TaTi5C4Si2 in P-3m1, +6.75% shear strain between [1-100] and [11-20] by DFT-LDA → D(E) averaged from about 0.4 eV below to about 0.4 eV above EF 0.310 states/eV per atom, E_strain 24.37 meV/atom, shearing stress (τ) 9.906 GPa
O3-NaCoO₂ in R3̄m by DFT (r2SCAN) (remark: doubtful: it includes the strain energy of another functional's geometry) → formation energy from the elements -1.63 eV atom⁻¹
LaRu2P2 in I4/mmm, +2.4% biaxial strain in the (110) plane by DFT (PBE) → average volume per atom 18.5 Å³ per atom
HfZrO₃S in Pmm2, using the HfZrO₃Se cell parameters by DFT (PBEsol) → mean NN distance 2.097 Å, ⟨dNN⟩ (S site, 2-fold coordination) 2.426 Å
ordered Mg₀.₇₅Zn₀.₂₅Se in Cmmm by DFT (PBEsol) (remark: doubtful) → mh* (harmonic average over directions) 0.554 m_0
CaPtF₆ (calcium platinum fluoride) in R3̄ by HSEsol → theoretical minimum direct energy gap 4.702 eV
NiSb₂ (nickel antimonide) in Pnnm by DFT (PBEsol) → D(E) averaged from about 0.2 eV below to about 0.2 eV above EF 0.433 states/eV per atom
Sr₃HfTi₂O₉ (strontium hafnium titanium oxide) in P4/mmm by DFT (PBE) → mh* (harmonic average over directions) 1.520 m_0
zinc-blende InSb, at 4 gigapascals by PET-OMat-S+D3(BJ) (machine-learned potential) → average volume per atom 32.4 Å³ per atom; vs expt.: InSb (F-43m) at ambient pressure: volume 33.98 Å³/atom (diffraction)
Bi₂FeAlO₆ (bismuth iron aluminum oxide) in R3̄, (0001) plane strained biaxially by -1% by DFT (PBEsol) → largest atomic spin magnetic moment 3.942 Bohr magnetons
NiO in Fm-3m by WC (remark: not the ground state) → net spin moment 0.82 μB/atom
Sm₃Ni₄Si₄ (samarium nickel silicide) in I4̄3m by DFT (PBE) → lattice parameter a 7.227 Å
ordered Rb₀.₅Li₀.₅CuBr₃ in I4̄m2, at 1.5 gigapascals by r²SCAN+D3(BJ) → D(E) averaged from about 0.2 eV below to about 0.2 eV above EF 0.203 states/eV per atom
RbCuVN₂ (rubidium copper vanadium nitride) in P4̄m2 by DFT (PBEsol) → formation energy from the elements -0.34 eV atom⁻¹
AgInCl₄ (silver indium chloride) in C2/m, (100) plane strained biaxially by -0.75% by DFT-LDA → lowest Γ-point phonon frequency excluding acoustic modes (imaginary reported as negative) 37.66 cm^-1
ordered In₀.₅Ga₀.₅S, atomically thin sheet by DFT (r2SCAN) (remark: doubtful) → electron affinity 4.41 eV